First-principles data

Ga2Sc4InYN8 (C222) / PET-OMAD-S (machine-learned potential) / formation enthalpy: -1.2 eV/atom
hafnium titanate (HfTiO4) (P2_1/m) / SCAN (remark: doubtful: it includes the strain energy of another functional's geometry) / formation enthalpy: -3.6 eV/atom [observed: HfTiO4 (orthorhombic alpha-PbO2 type, disordered, Pbcn): formation enthalpy -2034 kJ/mol, or -3.513 eV/atom (powder, 298 K, oxide-melt solution calorimetry with tabulated oxide enthalpies)]
Pb6Te2SSe3 (Cm) / PBE / formation enthalpy: -0.4 eV/atom
Sn2CuCo (P-3m1) / LAK (remark: doubtful: it includes the strain energy of another functional's geometry) / formation enthalpy: 0.3 eV/atom
Cu2Ni2Co (I4/mmm) / PET-OMat-S (machine-learned potential) / formation enthalpy: 0.1 eV/atom
SnSeS (Imma) / PBE / formation enthalpy: -0.3 eV/atom
SiGeC2 (P4/mmm) / PBE / formation enthalpy: 0.9 eV/atom
MoWTe4 (Pm) / SevenNet-0 (machine-learned potential) (remark: doubtful: it includes the strain energy of another functional's geometry) / formation enthalpy: -0.2 eV/atom
W3NbS3Se4Te (Cm) / r2SCAN+D3(BJ) / formation enthalpy: -0.8 eV/atom
NbTaHf2C4 (C2/m) / optB86b-vdW (remark: doubtful: it includes the strain energy of another functional's geometry) / formation enthalpy: -0.9 eV/atom
Hf2SiGeO8 (Cm) / PBE / formation enthalpy: -2.7 eV/atom
sodium antimonite (NaSbO2) (C2/c) / PBE / formation enthalpy: -1.5 eV/atom
VTiHf2Si8 (Cm) / PET-MAD-S 1.6 (machine-learned potential) / formation enthalpy: -0.5 eV/atom
Pt5La (P6/mmm) / PBE (remark: doubtful: it includes the strain energy of another functional's geometry) / formation enthalpy: -0.7 eV/atom
Hf4C3N (Pm-3m) / WC / formation enthalpy: -1.4 eV/atom
HgMgI4 (P2_1/m) / PBE+D3(BJ) / formation enthalpy: -0.9 eV/atom
BiPdSb (P-1) / AM05 / formation enthalpy: -0.2 eV/atom
Al5GaNP2As3 (Cm) / PET-MAD-S 1.6 (machine-learned potential) / formation enthalpy: -0.6 eV/atom
HfZrTiN3 (P3m1) / PBEsol / formation enthalpy: -1.9 eV/atom
PtSSe (P21/m), sheet, 1 layer / r2SCAN (remark: doubtful: it includes the strain energy of another functional's geometry) / formation enthalpy: -0.4 eV/atom
Ge2SiN4 (R3m) / PBE / formation enthalpy: -0.2 eV/atom
Ga8P7N (Fm-3m) / MACE-MPA-0 (machine-learned potential) / formation enthalpy: 0.0 eV/atom
AlIn2P3 (P3m1) / PBE (remark: doubtful: it includes the strain energy of another functional's geometry) / formation enthalpy: -0.3 eV/atom
Pt2HfSe6 (C2/m) / PBE (remark: doubtful: it includes the strain energy of another functional's geometry) / formation enthalpy: -0.7 eV/atom